Computed values

crystal; space group; case; functional; remark; ω_max(Γ) [cm-1]; experiment
Cd2MgSeTe2; P3m1, #156; -; r2SCAN meta-GGA; without LO-TO splitting; 293; -
Mg2LaAs2; P-3m1, #164; -; PET-OMAD-S (machine-learned potential); without LO-TO splitting; 263; -
TaWMo2N4; P-3m1, #164; -; DFT (PBEsol); without LO-TO splitting; 582; -
In3Ge; I4/mmm, #139; -; HSE06 hybrid DFT; "doubtful: it relaxed to a cell whose proportions differ from the given one's by over 8%; without LO-TO splitting"; 120; -
ordered AlP0.25As0.75; Amm2, #38; under 6 GPa; DFT (PBEsol); without LO-TO splitting; 442; -
PdNiO2; R-3m; -1% biaxial strain in the (0001) plane; DFT (PBEsol); without LO-TO splitting; 623; -
chalcopyrite CuAlS2; I-42d, #122; (110) biaxial strain, ε = -3%; PET-OMAD-S (machine-learned potential); without LO-TO splitting; 451; unstrained CuAlS2 (I-42d): highest zone-centre phonon 446 cm⁻¹ (single crystal, 300 K, Raman scattering)
MgSc3Ag2; P4/mmm; -; DFT (PBEsol); without LO-TO splitting; 261; -
Ni2AuIn3; Cmmm, #65; -; DFT (PBEsol); without LO-TO splitting; 231; -
HfZrSn2Se8; I-4m2, #119; -; DFT (PBEsol); without LO-TO splitting; 274; -
HfSnPtSe6; R3, #146; -; rVV10; without LO-TO splitting; 208; -
ScZnAlO4; R3m, #160; -; PET-OMat-S (machine-learned potential); without LO-TO splitting; 675; -
BaIrNiCu; R3m, #160; (0001) biaxial strain, ε = +0.8%; r2SCAN meta-GGA; without LO-TO splitting; 230; -
Sc2InS; R-3m; -; DFT (PBEsol); without LO-TO splitting; 370; -
Al2BP2As; P3m1, #156; (10-10) biaxial strain, ε = -1%; r2SCAN meta-GGA; without LO-TO splitting; 712; -
YScIn2N4; Cmmm, #65; -; HSE06 hybrid DFT; without LO-TO splitting; 614; -
Cd3BeS3Te; R3m, #160; -; LC-ωPBE; without LO-TO splitting; 471; -
AuInSb2; Pmm2; -; DFT (PBEsol); without LO-TO splitting; 111; -
Sn2Ge3SeTe4; R3m, #160; -2.4% biaxial strain in (11-20), no Poisson relaxation; rVV10; without LO-TO splitting; 167; -
AuAgIn3Sn; Pmm2, #25; -; PET-MAD-S 1.6 (machine-learned potential); without LO-TO splitting; 142; -
Li2CdSnBr6; R3, #146; -; DFT (PBEsol); without LO-TO splitting; 241; -
PtCuAl2; P-6m2, #187; -; r2SCAN meta-GGA; without LO-TO splitting; 346; -
Ti4CuAl3; P4/mmm, #123; -; MACE-MPA-0 (machine-learned potential); without LO-TO splitting; 299; -
Ni3In2Ge; P6/mmm; -; SevenNet-0 (machine-learned potential); without LO-TO splitting; 246; -
InAl3Sb2P2; P3m1, #156; uniaxial [1-100] strain of +0.5%; HSE06 hybrid DFT; without LO-TO splitting; 441; -
Zr2TaNbO8F2; P2, #3; (001) biaxial strain, ε = +1.5%; r2SCAN meta-GGA; without LO-TO splitting; 908; -
InGa2Sb3; C222_1, #20; -; PET-OMat-S (machine-learned potential); without LO-TO splitting; 201; -
wurtzite InN; P63mc; +3% shear strain between [1-100] and [0001]; PET-OMAD-S (machine-learned potential); without LO-TO splitting; 553; InN (F-43m): highest zone-centre phonon 457 cm⁻¹ (film, Raman scattering)
monoclinic Cu2GeS3; -; uniaxial [001] strain of +1.6%; r2SCAN meta-GGA; without LO-TO splitting; 395; -
W4Nb3; R3m, #160; -; MACE-MPA-0 (machine-learned potential); without LO-TO splitting; 247; -
B1 PbTe; -; uniaxial [111] strain of +1.2%; SG4; without LO-TO splitting; 53; unstrained PbTe (rocksalt, Fm-3m): highest zone-centre phonon 25.81 cm⁻¹ (single crystal, 100 K, inelastic neutron scattering)
V5TaIr2; P-4m2; -; SevenNet-l3i5 (machine-learned potential); without LO-TO splitting; 278; -